{"compound": "GeSnC2", "space_group": "R3m", "method": "r2SCAN+rVV10", "mass density [g/cm^3]": 6.481, "mean nearest-neighbour (NN) spacing [Å]": 2.027, "cell parameter a [Å]": 3.357, "unit cell dimension c [Å]": 16.96, "average of the 3 shortest interatomic distances from the Sn site [Å]": 2.101}
{"compound": "tetragonal Sr6CN2Se", "space_group": "#123", "method": "DFT-PBEsol", "mass density [g/cm^3]": 4.315, "mean nearest-neighbour (NN) spacing [Å]": 2.686, "cell parameter a [Å]": 4.971, "unit cell dimension c [Å]": 10.04, "average of the 12 shortest interatomic distances from the Se site [Å]": 3.663}
{"compound": "rhombohedral gallium bismide", "space_group": "#166", "method": "DFT (LDA)", "mass density [g/cm^3]": 9.334, "mean nearest-neighbour (NN) spacing [Å]": 3.158, "cell parameter a [Å]": 3.402, "unit cell dimension c [Å]": 14.84, "shortest Bi nearest-neighbor distance [Å]": 3.158}
{"compound": "rhombohedral MnNiSe2", "space_group": "#160", "method": "rev-vdW-DF2", "mass density [g/cm^3]": 5.739, "mean nearest-neighbour (NN) spacing [Å]": 2.361, "cell parameter a [Å]": 3.814, "unit cell dimension c [Å]": 18.71, "average of the 4 shortest interatomic distances from the Se site [Å]": 2.392}
{"compound": "FePt", "space_group": "Pm-3m", "method": "DFT-PBEsol", "mass density [g/cm^3]": 15.20, "mean nearest-neighbour (NN) spacing [Å]": 2.611, "cell parameter a [Å]": 3.015, "average of the 8 shortest interatomic distances from the Pt site [Å]": 2.611, "experiment": "FePt (P4/mmm): density 15.5 g/cm³ (equiatomic permanent-magnet alloy)"}
{"compound": "elpasolite dicesium sodium yttrium hexachloride", "method": "DFT-PBEsol", "mass density [g/cm^3]": 3.246, "mean nearest-neighbour (NN) spacing [Å]": 2.847, "cell parameter a [Å]": 10.65, "average of the 6 shortest interatomic distances from the Y site [Å]": 2.603, "experiment": "a = 10.732 Å (elpasolite (cubic K2NaAlF6 type), powder X-ray diffraction)"}
{"compound": "Ge4SSe3", "space_group": "P-1", "method": "r2SCAN+rVV10", "mass density [g/cm^3]": 5.065, "mean nearest-neighbour (NN) spacing [Å]": 2.494, "cell parameter a [Å]": 5.855, "length of lattice vector b [Å]": 5.855, "unit cell dimension c [Å]": 11.50}
{"compound": "half-Heusler yttrium palladium bismuthide", "method": "DFT-PBEsol", "mass density [g/cm^3]": 9.243, "mean nearest-neighbour (NN) spacing [Å]": 2.868, "cell parameter a [Å]": 6.623, "average of the 8 shortest interatomic distances from the Pd site [Å]": 2.868, "experiment": "a = 6.638 Å (half-Heusler C1b, powder XRD)"}
{"compound": "rhombohedral ordered In0.5Al0.5As0.75P0.25", "space_group": "#160", "method": "DFT-PBEsol", "mass density [g/cm^3]": 4.519, "mean nearest-neighbour (NN) spacing [Å]": 2.465, "cell parameter a [Å]": 4.124, "unit cell dimension c [Å]": 40.37, "average of the 4 shortest interatomic distances from the P site [Å]": 2.492}
{"compound": "GeGaInSe4", "space_group": "I-4m2", "method": "DFT-PBEsol", "mass density [g/cm^3]": 5.955, "mean nearest-neighbour (NN) spacing [Å]": 2.602, "cell parameter a [Å]": 5.480, "unit cell dimension c [Å]": 10.64, "average of the 6 shortest interatomic distances from the Ga site [Å]": 2.675}
{"compound": "hexagonal VMo2C3", "space_group": "#187", "method": "DFT-PBE", "mass density [g/cm^3]": 7.668, "mean nearest-neighbour (NN) spacing [Å]": 2.163, "cell parameter a [Å]": 2.896, "unit cell dimension c [Å]": 16.63, "average of the 6 shortest interatomic distances from the V site [Å]": 2.145}
{"compound": "monoclinic magnesium metastannate", "space_group": "#12", "method": "DFT-PBEsol", "mass density [g/cm^3]": 5.367, "mean nearest-neighbour (NN) spacing [Å]": 2.005, "cell parameter a [Å]": 11.48, "length of lattice vector b [Å]": 3.176, "unit cell dimension c [Å]": 6.801, "interaxial angle β in the conventional cell [deg]": 107.6}
{"compound": "PbGeSe2", "space_group": "P4mm", "method": "r2SCAN+rVV10", "mass density [g/cm^3]": 6.936, "mean nearest-neighbour (NN) spacing [Å]": 2.762, "cell parameter a [Å]": 5.051, "unit cell dimension c [Å]": 4.108, "average of the 4 shortest interatomic distances from the Pb site [Å]": 2.957}
{"compound": "tetragonal Pb2SnNb3O9", "space_group": "#123", "method": "DFT-PBEsol", "mass density [g/cm^3]": 8.061, "mean nearest-neighbour (NN) spacing [Å]": 2.180, "cell parameter a [Å]": 4.034, "unit cell dimension c [Å]": 12.10, "average of the 6 shortest interatomic distances from the Nb site [Å]": 2.017}
{"compound": "Cd2STe", "space_group": "P3m1", "method": "DFT-PBEsol", "mass density [g/cm^3]": 5.450, "mean nearest-neighbour (NN) spacing [Å]": 2.614, "cell parameter a [Å]": 4.349, "unit cell dimension c [Å]": 21.46, "average of the 4 shortest interatomic distances from the Cd site [Å]": 2.676}
{"compound": "orthorhombic Ga3PNSb", "space_group": "#44", "method": "DFT-PBE", "mass density [g/cm^3]": 5.196, "mean nearest-neighbour (NN) spacing [Å]": 2.272, "cell parameter a [Å]": 3.727, "length of lattice vector b [Å]": 3.901, "unit cell dimension c [Å]": 16.53, "average of the 4 shortest interatomic distances from the N site [Å]": 2.126}
{"compound": "D019 Ti3Ga", "space_group": "P63/mmc", "method": "DFT-r2SCAN", "mass density [g/cm^3]": 5.475, "mean nearest-neighbour (NN) spacing [Å]": 2.785, "cell parameter a [Å]": 5.687, "unit cell dimension c [Å]": 4.620, "average of the 12 shortest interatomic distances from the Ga site [Å]": 2.828, "experiment": "a = 5.76 Å (D0_19 (Ni3Sn type))"}
{"compound": "trigonal Mo2Ru2NiSi4", "space_group": "#156", "method": "DFT-PBEsol", "mass density [g/cm^3]": 6.969, "mean nearest-neighbour (NN) spacing [Å]": 2.385, "cell parameter a [Å]": 3.863, "unit cell dimension c [Å]": 10.42, "average of the 8 shortest interatomic distances from the Ru site [Å]": 2.467}
{"compound": "orthorhombic Sr2CdGeO5", "space_group": "#25", "method": "DFT-r2SCAN", "mass density [g/cm^3]": 5.279, "mean nearest-neighbour (NN) spacing [Å]": 2.074, "cell parameter a [Å]": 4.011, "length of lattice vector b [Å]": 7.956, "unit cell dimension c [Å]": 4.340, "average of the 7 shortest interatomic distances from the Sr site [Å]": 2.653}
{"compound": "monoclinic Bi4NO4Br", "space_group": "#12", "method": "DFT-PBEsol", "mass density [g/cm^3]": 9.230, "mean nearest-neighbour (NN) spacing [Å]": 2.310, "cell parameter a [Å]": 11.84, "length of lattice vector b [Å]": 3.596, "unit cell dimension c [Å]": 8.529, "interaxial angle β in the conventional cell [deg]": 99.92}
{"compound": "orthorhombic ordered In0.5Al0.5N", "space_group": "#33", "method": "DFT-PBE", "mass density [g/cm^3]": 5.409, "mean nearest-neighbour (NN) spacing [Å]": 1.970, "cell parameter a [Å]": 5.760, "length of lattice vector b [Å]": 6.694, "unit cell dimension c [Å]": 5.409, "shortest In nearest-neighbor distance [Å]": 2.166}
{"compound": "tetragonal Pb2TiCrO6", "space_group": "#123", "method": "DFT-PBE", "mass density [g/cm^3]": 8.382, "mean nearest-neighbour (NN) spacing [Å]": 2.110, "cell parameter a [Å]": 3.920, "unit cell dimension c [Å]": 7.866, "average of the 12 shortest interatomic distances from the Pb site [Å]": 2.775}
{"compound": "hexagonal ScBiO3", "space_group": "#194", "method": "DFT-PBEsol", "mass density [g/cm^3]": 6.668, "mean nearest-neighbour (NN) spacing [Å]": 2.226, "cell parameter a [Å]": 3.688, "unit cell dimension c [Å]": 12.77, "average of the 5 shortest interatomic distances from the Bi site [Å]": 2.217}
{"compound": "rhombohedral gallium monotelluride", "space_group": "#160", "method": "rev-vdW-DF2", "mass density [g/cm^3]": 5.342, "mean nearest-neighbour (NN) spacing [Å]": 2.572, "cell parameter a [Å]": 4.108, "unit cell dimension c [Å]": 25.18, "shortest Ga nearest-neighbor distance [Å]": 2.450, "experiment": "GaTe (monoclinic, C2/m): density 5.44 g/cm³"}
{"compound": "tetragonal La2NiTiO6", "space_group": "#123", "method": "DFT-PBEsol", "mass density [g/cm^3]": 6.923, "mean nearest-neighbour (NN) spacing [Å]": 2.063, "cell parameter a [Å]": 3.871, "unit cell dimension c [Å]": 7.689, "average of the 6 shortest interatomic distances from the Ti site [Å]": 1.926}
{"compound": "Nb4AsP3", "space_group": "Cc", "system": "Cc order with 38% unlike pairs", "method": "DFT-PBE", "mass density [g/cm^3]": 6.834, "mean nearest-neighbour (NN) spacing [Å]": 2.540, "cell parameter a [Å]": 9.552, "length of lattice vector b [Å]": 9.552, "unit cell dimension c [Å]": 6.221, "interaxial angle β in the conventional cell [deg]": 112.5}
{"compound": "Ga2SeS", "space_group": "R3m", "method": "PBE+D3(BJ)", "mass density [g/cm^3]": 4.551, "mean nearest-neighbour (NN) spacing [Å]": 2.409, "cell parameter a [Å]": 3.681, "unit cell dimension c [Å]": 23.36, "average of the 4 shortest interatomic distances from the Ga site [Å]": 2.419}
{"compound": "CaSi2", "space_group": "I41/amd", "method": "DFT-PBE", "mass density [g/cm^3]": 2.566, "mean nearest-neighbour (NN) spacing [Å]": 2.569, "cell parameter a [Å]": 4.291, "unit cell dimension c [Å]": 13.53, "average of the 12 shortest interatomic distances from the Ca site [Å]": 3.195, "experiment": "density 2.58 g/cm³ (α-ThSi2 type, high-pressure high-temperature synthesised form, X-ray diffraction), a = 4.283, c = 13.52 Å (α-ThSi2 type, high-pressure high-temperature synthesised form, X-ray diffraction)"}
{"compound": "hexagonal Ti12Cd2TlSn", "space_group": "#187", "method": "DFT-PBEsol", "mass density [g/cm^3]": 6.708, "mean nearest-neighbour (NN) spacing [Å]": 2.876, "cell parameter a [Å]": 5.814, "unit cell dimension c [Å]": 9.490, "average of the 12 shortest interatomic distances from the Cd site [Å]": 2.915}
{"compound": "rock-salt AlAs", "space_group": "Fm-3m", "method": "DFT-PBE", "mass density [g/cm^3]": 4.537, "mean nearest-neighbour (NN) spacing [Å]": 2.652, "cell parameter a [Å]": 5.304, "average of the 12 shortest interatomic distances from the As site [Å]": 3.201, "experiment": "AlAs (cubic, F-43m): density 3.76 g/cm³ (300 K)"}
{"compound": "trigonal Na2VF6", "space_group": "#164", "method": "PBE+D3(BJ)", "mass density [g/cm^3]": 3.175, "mean nearest-neighbour (NN) spacing [Å]": 1.989, "cell parameter a [Å]": 5.370, "unit cell dimension c [Å]": 4.416, "average of the 3 shortest interatomic distances from the Na site [Å]": 2.446}
{"compound": "columbite titanium(IV) oxide", "method": "DFT-PBEsol", "mass density [g/cm^3]": 4.349, "mean nearest-neighbour (NN) spacing [Å]": 1.871, "cell parameter a [Å]": 4.541, "length of lattice vector b [Å]": 5.498, "unit cell dimension c [Å]": 4.886, "average of the 7 shortest interatomic distances from the Ti site [Å]": 2.130, "experiment": "density 4.39 g/cm³ (srilankite), a = 4.531, b = 5.501, c = 4.906 Å (powder, on the paper's own axes)"}